Formula  Symmetry  System  observed  Theory  Remark  Result
Zr<sub>3</sub>Ti<sub>3</sub>V<sub>2</sub>C<sub>4</sub>N<sub>4</sub>  P2/m, monoclinic  -  -  MACE-MPA-0 (machine-learned potential)  -  ΔH<sub>f</sub> -1.18 eV atom⁻¹
Zr2GaBi  Amm2  -  -  DFT (PBEsol)  -  atomic volume 21.5 Å^3/atom
barium tetrafluorostannate  -  neutral missing tin atom ($\mathrm{V_{Sn}}$) in a sheet, 24-atom simulation cell, with respect to the elemental phases  -  DFT (PBEsol)  doubtful  formation energy E<sub>f</sub> 3.33 eV
Ba<sub>2</sub>ZrTiO<sub>6</sub>  Fm-3m, cubic  -  -  DFT (PBE)  -  mass density 6.054 g/cm^3; average nearest-neighbour interatomic distance 2.195 Å; cell parameter a 8.239 Å; mean nearest-neighbour (NN) distance of zirconium for a coordination number of 6 2.120 Å; mean nearest-neighbour (NN) distance of titanium for a coordination number of 6 2.000 Å
CeSn<sub>3</sub>(111) slab  Pm-3m, cubic  10.9 Å thick  -  r2SCAN+D3(BJ)  doubtful: it includes the strain energy of another functional's geometry  surface energy per unit area 0.83 J/m²
PtPdGeSi  P2<sub>1</sub>/m, monoclinic  -  -  PET-MAD-S 1.6 (machine-learned potential)  without LO-TO splitting  highest Γ-point phonon frequency 350 cm-1
W<sub>4</sub>S<sub>7</sub>Se  P3m1, trigonal  As-on-Se substitution (AsSe), on 1 of 4 sublattice sites  -  r2SCAN+rVV10  -  substitutional energy 1.68 eV
zinc-blende ZnSe  F-43m  (110) surface, 6.1 Å film  surface energy = 0.6 J/m² ((110) face, fracture energy, fracture experiments)  Stillinger-Weber (force field)  -  surface energy per unit area 0.95 J/m²
K<sub>5</sub>AuSb<sub>2</sub>  R-3m, rhombohedral  -  -  DFT (PBE)  -  electron effective mass 0.19 m0
Ge<sub>2</sub>SbAuTe<sub>5</sub>  P3m1, trigonal  -  -  DFT (r2SCAN)  -  density of states N(E) averaged over approximately E<sub>F</sub> ± 0.2 eV 0.597 states/eV per atom
BaZnAsF  P4/nmm  (100) surface, 4.2 Å film  -  DFT (PBEsol)  -  average nearest-neighbour interatomic distance 2.494 Å; slab thickness d between the centres of the outermost atoms 2.760 Å; shortest interatomic distance 2.465 Å
NbP  P-6m2, hexagonal  neutral Nb self-interstitial (Nb<sub>i</sub>), supercell of 36 atoms, under phosphorus-rich conditions  -  SevenNet-l3i5 (machine-learned potential)  -  formation energy E<sub>f</sub> 7.42 eV
TiMoC(11-20) slab  P3m1, trigonal  6.0 Å thick  -  DFT (LDA)  doubtful: it includes the strain energy of another functional's geometry  surface energy per unit area 3.54 J/m²
CdH<sub>2</sub>O<sub>2</sub>  P-3m1, trigonal  freestanding sheet, 3-layer stack  -  optB88-vdW  doubtful  hole effective mass (harmonic mean over directions) 1.115 m0
CoNi6  C2/m  -  -  PET-OMat-S (machine-learned potential)  -  incompressibility 200 GPa
vacancy-ordered double perovskite Rb<sub>2</sub>TeCl<sub>6</sub>(111) slab  -  12.2 Å thick  -  HSE06@PBE  -  calculated direct band gap 3.634 eV
MgO  Fm-3m  (110) surface, 8.9 Å film  MgO (Fm-3m): surface energy = 1.2 J/m² (experimental)  DFT (PBE)  doubtful: it includes the strain energy of another functional's geometry  surface energy per unit area 2.32 J/m²
Mg<sub>3</sub>Au  -  thin film exposing the (0001) face, ~8 Å thick  -  DFT (LDA)  -  work function 3.51 eV
L10 MgIn  -  -  volume = 23.03 Å³/atom (diffraction)  DFT (PBE)  -  atomic volume 23.3 Å^3/atom
TaNbN<sub>2</sub>  Pc, monoclinic  -  -  AM05  doubtful  electron effective mass 0.50 m0
Mo<sub>4</sub>Al<sub>2</sub>CN  P-3m1, trigonal  Zn-on-Al substitution (ZnAl), with 25% zinc  -  DFT (PBE)  -  cell parameter a 2.953 Å; c lattice constant 13.89 Å; mean distance between the dopant and its 12 nearest neighbours 2.879 Å; ΔV/V (per-atom volumes) -0.385 %
CaTiSiO<sub>5</sub>  C2/c, monoclinic  neutral Ti-on-Si antisite defect (TiSi), 32-atom supercell, referenced to the pure elements  -  MACE-MPA-0+D3(BJ) (machine-learned potential)  -  formation energy E<sub>f</sub> 0.05 eV
Li<sub>2</sub>CuS<sub>2</sub>  P-4m2, tetragonal  neutral Li vacancy (VLi) (site 1 of 2), 30-atom supercell, -1.5% in-plane biaxial strain, (001)-oriented in the ordered crystal's frame  -  DFT (PBE)  -  density of states N(E) averaged over approximately E<sub>F</sub> ± 0.4 eV 0.560 states/eV per atom
β-InGaO<sub>3</sub>(100) slab  -  12.7 Å thick  -  DFT (LDA)  -  ionization energy 6.98 eV